WCo₇Rh (space group Imm2); PBEsol; volume per atom: 11.2 A^3/atom
L12 Fe₃Ga (space group Pm-3m); PET-OMat-S (machine-learned potential); volume per atom: 12.2 A^3/atom [experimental value: volume = 12.45 Å³/atom (diffraction)]